- orthorhombic calcium dichloride (Pnnm): HSE06 atomic volume 29 Å³ per atom; vs lab value: volume = 28.09 Å³/atom (diffraction)
- hafnium germanate (HfGeO₄) (I4₁/a): B3LYP B0 223 GPa; vs lab value: bulk modulus = 242 GPa (high-pressure angle-dispersive powder X-ray diffraction)
- Ba₅Nb₄O₁₅ (P3̄m1), at the r²SCAN equilibrium geometry: HSE06 computed minimum direct band gap 4.18 eV; vs lab value: smallest direct gap = 3.9 eV (powder, diffuse reflectance)
- wulfenite (PbMoO4) (I41/a), on the r2SCAN structure: DD-RSH-CAM with spin-orbit coupling computed minimum direct band gap 4.53 eV
- KV₄O₁₀ (Cmcm): LAK ΔHf -2.6 eV atom⁻¹
- sphene (calcium titanosilicate) (C2/c): optB86b-vdW atomic volume 12 Å³ per atom; vs lab value: volume = 11.49 Å³/atom (diffraction)
- Re₃B (Cmcm): optB86b-vdW cell length a 2.896 Å, cell length b 9.378 Å, lattice parameter c 7.308 Å; vs lab value: a = 2.89, b = 9.313, c = 7.258 Å (diffraction, on the paper's own axes)
- LaAgSb2 (P4/nmm): r2SCAN ΔHf -0.8 eV atom⁻¹